{"compound": "Ni4GeSi", "space_group": "P-6m2, #187", "system": "at p = 12 GPa", "method": "DFT (r2SCAN)", "calculated E_gap [eV]": 0.0}
{"compound": "mercury silver chloride HgAg6Cl8", "space_group": "Fm-3m, #225", "method": "HSE06@PBE", "calculated E_gap [eV]": 2.3}
{"compound": "barium strontium hafnium oxide BaSrHf2O6", "space_group": "P4/mmm, #123", "method": "DFT (PBE)", "calculated E_gap [eV]": 3.8}
{"compound": "cesium rubidium chloride CsRbCl2", "space_group": "P4/mmm, #123", "system": "(001)-plane biaxial strain: +2%", "method": "GW (G₀W₀@LDA)", "calculated E_gap [eV]": 7.2}
{"compound": "KPb2AsF2", "space_group": "P-6m2, #187", "system": "at p = 2 GPa", "method": "DFT (PBE)", "calculated E_gap [eV]": 0.2}
{"compound": "MgFeO3", "space_group": "R-3", "system": "+1.5% biaxial strain in the (0001) plane", "method": "DFT (PBE)", "calculated E_gap [eV]": 0.0}
{"compound": "Ag3Cd", "space_group": "P63/mmc", "method": "TPSS", "calculated E_gap [eV]": 0.0}
{"compound": "calcium chloride", "space_group": "Fm-3m, #225", "system": "(001)-plane biaxial strain: +2%", "method": "HSE06+D3(BJ)", "calculated E_gap [eV]": 6.2, "expt.": "unstrained CaCl2 (Pnnm): band gap = 10.5 eV (single crystal, XPS and quantum yield)"}
{"compound": "rhodochrosite (MnCO3)", "space_group": "R-3c", "method": "DFT (PBE)", "calculated E_gap [eV]": 2.6}
{"compound": "ScGe2SbTe5", "space_group": "P3m1", "method": "revPBE", "calculated E_gap [eV]": 0.4}
{"compound": "delta-gallium(II) selenide", "space_group": "P6_3mc, #186", "system": "-0.5% uniaxial deformation along [11-20]", "method": "rev-vdW-DF2", "calculated E_gap [eV]": 0.7, "expt.": "GaSe (P63mc): band gap = 3.5 eV (film, 1 layer, 77 K, scanning tunnelling spectroscopy)"}
{"compound": "intermetallic Mn2CoSn", "space_group": "F-43m, #216", "method": "DFT (LDA)", "calculated E_gap [eV]": 0.0}